{"compound": "InAlSb2", "space_group": "R3m", "system": "(11-20) surface, 6.8 Å film", "method": "HSE06@PBE", "ionization energy [eV]": 5.03}
{"compound": "monoclinic zirconia", "space_group": "P21/c", "system": "(100) slab, d_slab = 5.1 Å", "method": "r²SCAN", "calculated band gap [eV]": 3.88, "measured": "bulk ZrO2 (monoclinic, P21/c): band gap = 5.83 eV (direct)"}
{"compound": "magnesium metasilicate ilmenite", "system": "(10-11) slab, d_slab = 7.8 Å", "method": "LDA", "ionization energy [eV]": 5.78}
{"compound": "Ti3Ta3Al2C4", "space_group": "P3m1", "system": "silver-on-titanium substitution (site 3 of 3), 16.7% Ag doping", "method": "r2SCAN+D3(BJ)-ATM", "density of states within about 0.4 eV of the Fermi level [states/eV per atom]": 0.327}
{"compound": "LuReNiAl", "space_group": "F-43m", "system": "(110) surface, 4.4 Å film", "method": "MACE-MPA-0 (machine-learned potential)", "surface energy [J/m2]": 1.04}
{"compound": "Ge2Si", "space_group": "Pmn21", "system": "tin-on-germanium substitution (next to 3 Ge and 1 Si), 1 out of 16", "method": "PBEsol", "remark": "doubtful: it includes the strain energy of another functional's geometry", "substitution energy [eV]": 0.35}
{"compound": "Rh3Te4", "space_group": "C2/m", "system": "(001) surface, 11.8 Å film", "method": "PBEsol", "surface energy [J/m2]": 1.15}
{"compound": "InSbSeTe2", "space_group": "R3m", "system": "2D sheet, 1-layer-thick film", "method": "LDA", "remark": "doubtful: it includes the strain energy of another functional's geometry", "formation energy [eV/atom]": -0.18}
{"compound": "LuBi2O4Cl", "space_group": "P4/mmm", "system": "titanium-on-bismuth substitution, 25% Ti doping", "method": "PW91", "net spin moment of the cell [μB]": 1, "largest spin moment on one atom [μB]": 0.839}
{"compound": "Fe2PtPd", "space_group": "Pmmm", "system": "(110) slab, d_slab = 4.3 Å", "method": "PBE", "work function [eV]": 4.80}
{"compound": "Hf2TiSnS8", "space_group": "Cm", "system": "2D sheet, 1-layer-thick film", "method": "LDA", "calculated band gap [eV]": 0.49}
{"compound": "WSSe", "system": "2D sheet", "method": "HSE06", "calculated widest gap near the Fermi level [eV]": 2.271, "calculated gap between filled and empty levels [eV]": 2.271}
{"compound": "In3Cu5O4", "space_group": "P2", "system": "(100) surface, 9.0 Å film", "method": "PBEsol", "remark": "doubtful: it includes the strain energy of another functional's geometry", "surface energy [J/m2]": 0.52}
{"compound": "Sc2CSe", "space_group": "R3m", "system": "(11-20) surface, 7.6 Å film", "method": "PBE", "calculated smallest direct gap [eV]": 1.022}
{"compound": "ordered Cd0.8Hg0.2S", "space_group": "R3m", "method": "Stillinger-Weber (force field)", "volume [Å³/atom]": 24.9}
{"compound": "NbPt2", "space_group": "Immm", "system": "(010) slab, d_slab = 4.0 Å", "method": "PBE", "work function [eV]": 5.41}
{"compound": "rock-salt YBi", "space_group": "Fm-3m", "system": "neutral H interstitial, 32-atom cell", "method": "PBEsol", "largest shift of a host atom [Å]": 0.271}
{"compound": "TiGe2O6", "space_group": "C2/c", "system": "(001) surface, 5.2 Å film", "method": "PET-OMat-S (machine-learned potential)", "surface energy [J/m2]": 1.05}
{"compound": "α-quartz germanium dioxide", "system": "(0001) slab, d_slab = 9.5 Å", "method": "r²SCAN", "calculated band gap [eV]": 4.21, "measured": "bulk GeO2 (hexagonal, quartz type, P3121): band gap = 6.6 eV"}
{"compound": "MgCd2ZnTe4", "space_group": "Cm", "system": "(010) surface, 9.2 Å film", "method": "PW91", "ionization energy [eV]": 5.47}
{"compound": "boron nitride", "space_group": "Fmm2", "system": "2D sheet, 1-layer-thick film", "method": "HSE06@PBE", "calculated smallest direct gap [eV]": 6.136, "measured": "BN (hexagonal (h-BN), P63/mmc): smallest direct gap = 6.45 eV (film, doped, 300 K, photocurrent excitation spectroscopy)"}
{"compound": "SnOS", "space_group": "P213", "system": "(001) slab, d_slab = 11.5 Å", "method": "PBE", "remark": "doubtful: it includes the strain energy of another functional's geometry", "surface energy [J/m2]": 0.55}
{"compound": "sodium hydrosulfide", "space_group": "P21/m", "method": "PET-OMAD-S+D3(BJ) (machine-learned potential)", "formation energy [eV/atom]": -0.80, "measured": "NaHS (R-3m): formation enthalpy = -237.23 kJ/mol (298 K)"}
{"compound": "Cs2SnPbI6", "space_group": "P4/mmm", "method": "PET-MAD-S 1.6 (machine-learned potential)", "volume [Å³/atom]": 49.7}